{"compound": "MoOCl3", "space_group": "P2_1/c", "method": "DFT-LDA", "remark": "doubtful", "calculated largest E_g near the Fermi energy [eV]": 1.394}
{"compound": "(010)-oriented intermetallic AgCuNiSn surface", "space_group": "P2_1/m", "system": "film thickness 4.3 Å", "method": "vdW-DF2", "work function φ [eV]": 4.59}
{"compound": "(10-10)-oriented intermetallic URhIn surface", "space_group": "P-62m", "system": "film thickness 18.5 Å", "method": "DFT-LDA", "magnetization M [μB per atom]": 0.66}
{"compound": "CsMgAgSe2 (cesium magnesium silver selenide)", "space_group": "C2/m", "system": "neutral V_Mg, 30-atom supercell", "method": "GGA-PBEsol", "calculated largest E_g near the Fermi energy [eV]": 1.331, "calculated energy separation between the highest filled and lowest empty states [eV]": 1.331}
{"compound": "D022 TaAl3", "system": "Mg_Al (site 1 of 2), on 1 of 27 sublattice sites", "method": "r2SCAN+rVV10", "ΔE_sub [eV]": 0.89}
{"compound": "Nb2O2F3", "space_group": "C2/c", "observed": "b = 5.161 Å (X-ray diffraction, on the paper's own axes)", "method": "r²SCAN", "cell length a [Å]": 13.00, "cell parameter along the b axis [Å]": 5.176, "cell length c [Å]": 5.716, "density [g cm⁻³]": 5.059, "mean NN distance [Å]": 2.011, "angle β between the conventional lattice vectors a and c [degrees]": 110.2}
{"compound": "ThAsS", "space_group": "P4/nmm", "system": "(100) surface, 4.0 Å film", "method": "HSE", "density of states within about 0.2 eV of the Fermi energy [states/eV per atom]": 0.426}
{"compound": "intermetallic BaCa7Pb16", "space_group": "Pm", "method": "HSE", "ΔE_f [eV/atom]": -0.38}
{"compound": "VMo2S4 (vanadium molybdenum sulfide)", "space_group": "P-1", "system": "Cr_Mo, on 1 of 8 sublattice sites", "method": "GGA-PBEsol", "ΔE_sub [eV]": 0.26}
{"compound": "ZnSnSb2 (zinc tin antimonide)", "space_group": "I-42d", "system": "Nb_Sn, on 1 of 8 sublattice sites", "method": "HSE", "remark": "doubtful: it includes the strain energy of another functional's geometry", "ΔE_sub [eV]": 1.79}
{"compound": "Mg2Ge3O8", "space_group": "P6_3mc", "system": "neutral V_O (next to 3 Ge and 1 Mg), 26-atom simulation cell, with respect to the elemental phases", "method": "BLYP", "remark": "doubtful: it includes the strain energy of another functional's geometry", "E_form [eV]": 5.05}
{"compound": "2H-YCuO2", "space_group": "P63/mmc", "system": "Ir substituting for Cu, 12.5% Ir", "method": "HSE", "remark": "doubtful: differences from other cells or methods may come from unequal k-meshes, smearings or other settings", "maximum site-projected spin moment [μ_B]": 1.173}
{"compound": "intermetallic BaSr3Pd", "space_group": "I4mm", "system": "neutral Ba_i, 25-atom supercell", "method": "r2SCAN+SOC", "density of states within about 0.4 eV of the Fermi energy [states/eV per atom]": 0.829}
{"compound": "Rb2HfClBr5", "space_group": "I4mm", "system": "neutral V_Rb, 36-atom supercell", "method": "r²SCAN", "remark": "doubtful: the cell's symmetry or starting geometry may have kept it from a lower structure", "avg. 1NN radial relaxation around the defect (+ outward, − inward) [Å]": 0.065, "maximum change in position of a host atom [Å]": 0.169}
{"compound": "intermetallic ZrRuPdGa", "space_group": "I-4m2", "method": "r2SCAN-L", "density of states within about 0.4 eV of the Fermi energy [states/eV per atom]": 0.354}
{"compound": "Li3Ba2TaN4 (lithium barium tantalum nitride)", "space_group": "C2/c", "method": "HSE", "mean atomic volume [A^3/atom]": 15.3}
{"compound": "VS2H", "space_group": "R3m", "method": "HSE06+BSE", "median ħω of optical transitions [eV]": 3.761}
{"compound": "(110)-oriented intermetallic Sc5Ni4Zn surface", "space_group": "P4/mmm", "system": "film thickness 8.9 Å", "method": "r²SCAN", "density of states within about 0.2 eV of the Fermi energy [states/eV per atom]": 0.711}
{"compound": "Cd4HgZn3Se8 (cadmium mercury zinc selenide)", "space_group": "P3m1", "system": "Sb_Se (site 4 of 8), on 1 of 24 sublattice sites", "method": "HSE", "calculated energy separation between the highest filled and lowest empty states [eV]": 0.000}
{"compound": "Bi2Si2O7", "space_group": "C2/m", "system": "(110) surface, 11.1 Å film", "method": "HSE", "calculated energy gap [eV]": 4.06}
{"compound": "TaNb2WS8", "space_group": "Pmm2", "system": "As substituting for S (next to 1 Nb and 2 Ta), 1 in 16", "method": "r2SCAN+rVV10", "density of states within about 0.4 eV of the Fermi energy [states/eV per atom]": 0.519}
{"compound": "NaBa2RuO6 (sodium barium ruthenium oxide)", "system": "(110)-oriented film, with a thickness of about 12 Å", "method": "HSE", "remark": "doubtful", "calculated energy gap [eV]": 0.76}
{"compound": "intermetallic Pt12AlGa3", "space_group": "P-42m", "method": "GGA-PBEsol", "density of states within about 0.4 eV of the Fermi energy [states/eV per atom]": 0.529, "excess enthalpy over a mechanical mixture of I4/mcm Pt3Al and I4/mcm Pt3Ga [meV per atom]": -0.091}
{"compound": "intermetallic NbIrCo", "space_group": "P6_3/mmc", "method": "r²SCAN", "density of states within about 0.2 eV of the Fermi energy [states/eV per atom]": 0.746}
{"compound": "(110)-oriented intermetallic LaYAgAl surface", "space_group": "P4mm", "system": "film thickness 10.1 Å", "method": "GGA-PBEsol", "density of states within about 0.2 eV of the Fermi energy [states/eV per atom]": 0.952}
{"compound": "TiNb2TaC4", "space_group": "P4/mmm", "system": "neutral C vacancy (next to 2 Nb, 2 Ta and 2 Ti), 32-atom cell, from the pure elements", "method": "PET-OMAD-S (machine-learned potential)", "E_form [eV]": 0.55}
{"compound": "BaAuZnIn", "space_group": "R3m", "system": "Cd substituting for In, 1 in 8", "method": "PET-OMat-S (machine-learned potential)", "ΔE_sub [eV]": 0.07}
{"compound": "intermetallic Co3Pd2", "space_group": "P6_3/mmc", "method": "GGA-PBEsol", "bulk elastic modulus [GPa]": 218}
{"compound": "La2Pt2NiPd7", "space_group": "C2/m", "method": "GGA-PBEsol", "mean atomic volume [A^3/atom]": 17.6}
{"compound": "intermetallic Sr4Pt3Ga", "space_group": "Pmm2", "system": "neutral V_Sr (next to 6 Pt), 32-atom supercell", "method": "r²SCAN", "avg. 1NN radial relaxation around the defect (+ outward, − inward) [Å]": 0.062, "maximum change in position of a host atom [Å]": 0.266}
{"compound": "Mn2Ni3Ge (manganese nickel germanide)", "space_group": "R-3m", "system": "neutral Ni_Ge, 24-atom simulation cell, with respect to the elemental phases", "method": "HSE", "remark": "doubtful: it includes the strain energy of another functional's geometry", "E_form [eV]": 1.25}
{"compound": "Ta5V5Si6 (tantalum vanadium silicide)", "space_group": "Amm2", "system": "neutral N_i, 32-atom supercell", "method": "r²SCAN", "density of states within about 0.4 eV of the Fermi energy [states/eV per atom]": 0.579}